Simulation summary

r²SCAN predicts that a MoW(100) slab [Cmmm] (t_film = 11.1 Å) has an E_vac − EF of 3.94 eV.
r²SCAN predicts that a hcp lutetium(0001) slab (t_film = 16.4 Å) has an E_vac − EF of 3.47 eV. Measurements on Lu (P63/mmc) find a work function of 3.3 eV (experimental value quoted from Michaelson's 1977 compilation).
rev-vdW-DF2 predicts that a CoO₂Pt delafossite(112̄0) slab (t_film = 8.6 Å) has an E_vac − EF of 4.94 eV.
GGA-PBEsol gives the (0001) surface of hcp Tc [P63/mmc] (4.4 Å film) an E_vac − EF of 4.83 eV. Measurements on Tc (P63/mmc) find a work function of 4.58 eV (polycrystal).
PBE+D3(BJ) predicts that a sheet of AsB₃GaN₃ [Cm] (2L) (remark: doubtful) has an E_vac − EF of 2.93 eV.
GGA-PBEsol predicts that the (010) surface of W2GeSi3 [Cmmm] (7.9 Å film) has an E_vac − EF of 4.49 eV.
GGA-PBE gives a MoN₂Nb(112̄0) slab [P6̄m2] (t_film = 8.8 Å) an E_vac − EF of 4.18 eV.
r²SCAN gives a CoIn₂Ni(110) slab [P4/mmm] (t_film = 4.4 Å) (remark: doubtful) an E_vac − EF of 4.39 eV.
GGA-PBE predicts that a beta-cobalt(110) slab (t_film = 7.3 Å) (remark: doubtful) has an E_vac − EF of 4.50 eV. Measurements on Co (fcc, Fm-3m) find a work function of 5 eV.
GGA-PBEsol predicts that an Al₄Co₃(001) slab [C2/m] (t_film = 9.0 Å) has an E_vac − EF of 4.30 eV.
GGA-PBEsol gives a marcasite lithium superoxide(001) slab [Pnnm] (t_film = 3.9 Å) an E_vac − EF of 4.22 eV.
r2SCAN+SOC gives a Pb₄Pt(101) slab [P4/nbm] (t_film = 8.9 Å) an E_vac − EF of 3.89 eV.
r²SCAN predicts that an Au₄Ti(110) slab [I4/m] (t_film = 13.7 Å) has an E_vac − EF of 4.98 eV.
GGA-PBE gives a (111) film of Al₂Pd (ca. 14 Å thick, outermost aluminum exchanged for cadmium) an E_vac − EF of 3.72 eV.
GGA-PBEsol gives a L11 CuNi(101̄0) slab [R3̄m] (t_film = 4.3 Å) an E_vac − EF of 4.89 eV.
DFT-LDA gives the (110) surface of AgCdIn [Fmmm] (4.7 Å film) an E_vac − EF of 4.31 eV.